With DFT-PBE, we obtain for Al3GaSb4 [P-43m] (biaxially strained by -1% in the (001) plane) a cell volume per atom of 30.1 A^3/atom.
With CHGNet 0.3.0 (machine-learned potential), we obtain for FeO [Fm-3m] a cell volume per atom of 10.6 A^3/atom. In the lab, it shows a volume of 10.12 Å³/atom (298 K, diffraction).
With DFT-PBEsol, we obtain for GaSn2 [Fm-3m] a cell volume per atom of 26.1 A^3/atom.
With PET-OMat-S (machine-learned potential), we obtain for Ir2PtNiSi4 [Pm] a cell volume per atom of 14.2 A^3/atom.
With PBE+D3(BJ), we obtain for WReSnSe6 [Cm] a cell volume per atom of 21.4 A^3/atom.
Calculations on CdHgCl4 [P-4m2] with PET-OMat-S+D3(BJ) (machine-learned potential) yield a cell volume per atom of 26.3 A^3/atom.
Calculations on PdSi [P63/mmc] with DFT-r2SCAN yield a cell volume per atom of 15.6 A^3/atom. In experiments on PdSi (Pnma), the volume is 14.65 Å³/atom (diffraction).
Calculations on ZnS [P3m1] with DFT-PBEsol yield a cell volume per atom of 19.2 A^3/atom. As measured, ZnS (10-layer polytype, P63mc) has a volume of 19.76 Å³/atom (diffraction).
With SevenNet-l3i5 (machine-learned potential), we obtain for Cu3S2Se [P-6m2] (-1.2% [0001] uniaxial strain) a cell volume per atom of 18.0 A^3/atom.
With DFT-PBE, we obtain for LaMnFeGe2 [I-4m2] (+1.5% [110] uniaxial strain) (remark: doubtful) a cell volume per atom of 18.3 A^3/atom.
Calculations on cubic perovskite PbHfO3 with DFT (LDA) yield a cell volume per atom of 13.6 A^3/atom. When PbHfO3 (Pbam) is measured, the volume is 13.97 Å³/atom (diffraction).
With DFT-PBEsol, we obtain for Sn2CGe [Pmm2] a cell volume per atom of 21.1 A^3/atom.
Calculations on cubic BaTiO3 [Pm-3m] with CHGNet 0.3.0 (machine-learned potential) yield a cell volume per atom of 13.2 A^3/atom. Experiment gives it a volume of 13.14 Å³/atom (298 K, diffraction).
With vdW-DF, we obtain for SrCaTa2O6 [I-42m] (at p = 12 GPa) a cell volume per atom of 12.5 A^3/atom.
Calculations on α-WSi2 (+1% [001] uniaxial strain) with PET-OMat-S (machine-learned potential) yield a cell volume per atom of 13.8 A^3/atom. Measurements on unstrained WSi2 (I4/mmm) find a volume of 13.48 Å³/atom (diffraction).
Calculations on SnSSe [P3m1] (biaxially strained by -2.4% in the (0001) plane) with CHGNet 0.3.0+D3(BJ) (machine-learned potential) yield a cell volume per atom of 23.1 A^3/atom.
With PET-MAD-S 1.6 (machine-learned potential), we obtain for CaPbTe2 [P4/mmm] (biaxially strained by +2.4% in the (001) plane) a cell volume per atom of 35.2 A^3/atom.
Calculations on PtAu [P-6m2] (-0.5% [0001] uniaxial strain) with DFT-PBEsol yield a cell volume per atom of 16.0 A^3/atom.
With DFT-PBEsol, we obtain for GeSi5N8 [Pm] (biaxially strained by +3% in the (001) plane) a cell volume per atom of 11.2 A^3/atom.
With DFT-PBEsol, we obtain for ScBi2InO6 [R-3] a cell volume per atom of 14.3 A^3/atom.
With PET-MAD-S 1.6 (machine-learned potential), we obtain for InAl3 [P-6m2] a cell volume per atom of 18.5 A^3/atom.
With DFT-PBEsol, we obtain for C [Fd-3m] (biaxially strained by -2% in the (001) plane) a cell volume per atom of 5.4 A^3/atom. In experiments on unstrained C (Fd-3m), the volume is 5.67 Å³/atom (323 K, diffraction).
With rigid-ion Morse (force field), we obtain for Mg7ZnO8 [Cmmm] (-1.5% [100] uniaxial strain) a cell volume per atom of 9.4 A^3/atom.
Calculations on CsNaF2 [P4/mmm] with DFT-PBEsol yield a cell volume per atom of 21.7 A^3/atom.
With DFT-PBE, we obtain for WMoO6 [P4/mmm] a cell volume per atom of 14.1 A^3/atom.
Calculations on GeO2 [C2/c] with PET-OMAD-S (machine-learned potential) yield a cell volume per atom of 15.9 A^3/atom. In the lab, GeO2 (P42/mnm) shows a volume of 9.21 Å³/atom (diffraction).
With DFT-PBEsol, we obtain for Li2PbMoSe4 [Pmm2] (at p = 2 GPa) a cell volume per atom of 20.7 A^3/atom.
With DFT-r2SCAN, we obtain for SiO2 [C2221] a cell volume per atom of 14.9 A^3/atom. When SiO2 (C2221) is measured, the volume is 15.08 Å³/atom (diffraction).
With PET-MAD-S 1.6 (machine-learned potential), we obtain for HfZrN2 [Fdd2] a cell volume per atom of 11.8 A^3/atom.
Calculations on In [Im-3m] with DFT-PBEsol yield a cell volume per atom of 25.8 A^3/atom. In the lab, In (I4/mmm) shows a volume of 26.14 Å³/atom (diffraction).
With PBE+D3(BJ), we obtain for TaSe2 [P63/mmc] a cell volume per atom of 21.5 A^3/atom. Experimentally, it has a volume of 21.58 Å³/atom (diffraction).
Calculations on AgCo7O8 [R-3m] (-1.5% [0001] uniaxial strain) with CHGNet 0.3.0 (machine-learned potential) (remark: doubtful: it relaxed to a cell whose proportions differ from the given one's by over 8%) yield a cell volume per atom of 10.1 A^3/atom.